Computed values

rhombohedral indium(II) selenide / r²SCAN0 / formation energy: -0.76 eV/atom [expt.: formation enthalpy -0.6115 eV/atom (rhombohedral, 298 K)]
Lu [P63/mmc] / OFR2 / longitudinal sound velocity: 3.05 km/s / v_T: 1.84 km/s / T_Debye: 199 K [expt.: longitudinal speed of sound 2.765 km/s (293 K), transverse speed of sound 1.574 km/s (293 K), Debye temperature 184 K (hcp, from elastic constants)]
cubic strontium difluoride, structure from r2SCAN relaxation / r²SCAN with independent particles and G0W0's gap, where absorption reaches 1 per μm (remark: by direct transitions alone, 0.11 eV above the indirect gap) / calculated optical bandgap: 11.20 eV
monoclinic Ba2O18Te3V4 [C2/c] / B3LYP (remark: it relaxed far from the starting structure) / calculated E_g: 4.67 eV
alpha-tungsten(VI) chloride / BEEF-vdW / a-axis length: 6.459 Å / lattice parameter c: 17.604 Å [expt.: a = 6.088, c = 16.68 Å (α)]
hexagonal Mo3Ni2O8 [P63mc] / PBEsol / formation energy: -1.60 eV/atom
orthorhombic AlLa [Cmcm] / r²SCAN+D4 / a-axis length: 9.444 Å / b lattice parameter: 7.769 Å / lattice parameter c: 5.731 Å
clinopyroxene calcium magnesium disilicate / r²SCAN+D3 / ε_inf: 2.86
FeV2O4 [Fd-3m] / revPBE / effective isotropic shear modulus μ: 40.0 GPa / isotropic Young's modulus: 111 GPa / ν (polycrystalline): 0.392 / C11: 211 GPa / C12: 153 GPa / C13: 153 GPa
cubic GeLi2Zn [F-43m] / AM05 / a-axis length: 6.079 Å [expt.: a = 6.114 Å (cubic, single crystal, 173 K, single-crystal X-ray diffraction)]
C15 Laves phase CeIr2 / BLYP / formation energy: -0.87 eV/atom
AlN [F-43m] / PBE (remark: without LO-TO splitting) / ω_max(Γ): 635 cm⁻¹ [expt.: AlN (F-43m): highest zone-centre phonon 646 cm⁻¹ (film, infrared spectroscopic ellipsometry)]